DFT results

When CePd3Ga8 (R-3m) is calculated with r2SCAN, the volume per atom is 16.9 Å^3/atom. In experiments on it, the volume is 17.00 Å³/atom (293 K, diffraction).
When YZr2Nb (No. 123) is calculated with r2SCAN, the volume per atom is 24.1 Å^3/atom.
When SrPb2Br6 (C2/m) is calculated with r2SCAN+rVV10, the volume per atom is 34.7 Å^3/atom.
When Ag4ZnAl7 (No. 164) is calculated with r2SCAN, the volume per atom is 16.2 Å^3/atom.
When La8Al2Si (C2/m) is calculated with r2SCAN, the volume per atom is 31.0 Å^3/atom.
When Sr2SmCu2TaO8 (No. 123) is calculated with r2SCAN+U, the volume per atom is 12.7 Å^3/atom.
When AcTc2O8Br (C2/m) is calculated with r2SCAN, the volume per atom is 22.1 Å^3/atom.
When Li6Ir2O7 (No. 2) is calculated with r2SCAN, the volume per atom is 9.3 Å^3/atom.
When LaFe5Al7 (No. 44) is calculated with r2SCAN, the volume per atom is 15.2 Å^3/atom.
We ran r2SCAN on Sc8As3Te4Se (R-3m) and found that its volume per atom is 22.9 Å^3/atom.
When Zr5Au3 (No. 193) is calculated with r2SCAN, the volume per atom is 20.8 Å^3/atom.
We ran r2SCAN on HfPdCu (No. 129) and found that its volume per atom is 16.0 Å^3/atom.
When Na2USnS4 (P2/m) is calculated with r2SCAN, the volume per atom is 23.8 Å^3/atom.
We ran r2SCAN on Sc2Rh5ZnGe2 (No. 127) and found that its volume per atom is 15.4 Å^3/atom.
We ran r2SCAN+rVV10 on AuSb2H4F16 (No. 2) and found that its volume per atom is 11.9 Å^3/atom. As measured, AuSb2H4F16 (P-1) has a volume of 12.93 Å³/atom (diffraction).
We ran r2SCAN+rVV10 on Tl2SrBe2F8 (No. 5) and found that its volume per atom is 14.2 Å^3/atom.